At the PET-MAD-S 1.6 (machine-learned potential) level, Ga4SbAs3 [P-43m] shows a cell volume per atom of 24.3 Å3/atom.
At the r2SCAN+rVV10+SOC level, Ba2AgCuAl6 [R-3m, rhombohedral] shows a cell volume per atom of 23.3 Å3/atom.
At the r2SCAN+D3(BJ) level, ZrMo2S8 [P-3m1, trigonal] shows a cell volume per atom of 25.2 Å3/atom.
At the DFT (PBEsol) level, PdLiIn2 [Fm-3m] shows a cell volume per atom of 17.3 Å3/atom.
According to DFT-LDA, YTa2Rh3 [P4/mmm, tetragonal] has a cell volume per atom of 16.7 Å3/atom.
According to r2SCAN meta-GGA, Cu2CdSnS2Te2 [Fmm2, orthorhombic] (at 2 GPa) has a cell volume per atom of 24.7 Å3/atom.
At the PET-OMat-S (machine-learned potential) level, MnFe2ZnN [P4/mmm] (-1% biaxial strain in the (110) plane) shows a cell volume per atom of 10.7 Å3/atom.
According to r2SCAN meta-GGA, Ca3Sc4O9 [R3, rhombohedral] has a cell volume per atom of 12.9 Å3/atom.
According to DFT (PBEsol), La2NiGa3 [Pmm2, orthorhombic] has a cell volume per atom of 21.6 Å3/atom.
At the HSE06+D3(BJ) level, BiGaSe3 [R3m, rhombohedral] shows a cell volume per atom of 23.8 Å3/atom.
At the PET-OMat-S (machine-learned potential) level, CrIr3 [Pm-3m] (+0.75% biaxial strain in the (110) plane) shows a cell volume per atom of 14.1 Å3/atom.
According to WC, SrCaAuSb [I-4m2, tetragonal] has a cell volume per atom of 27.4 Å3/atom.
According to DFT (PBEsol), CaAu2In [I4/mmm, tetragonal] has a cell volume per atom of 20.6 Å3/atom.
In the lab, CdO (Fm-3m) shows a volume of 12.95 Å³/atom (diffraction). According to r2SCAN meta-GGA, CdO [P3m1] has a cell volume per atom of 16.3 Å3/atom.
According to r2SCAN meta-GGA, InGaAl3N5 [R3m, rhombohedral] (+1.5% biaxial strain in the (0001) plane) has a cell volume per atom of 11.9 Å3/atom.
According to DFT-LDA, LaYGaZn [F-43m] has a cell volume per atom of 23.2 Å3/atom.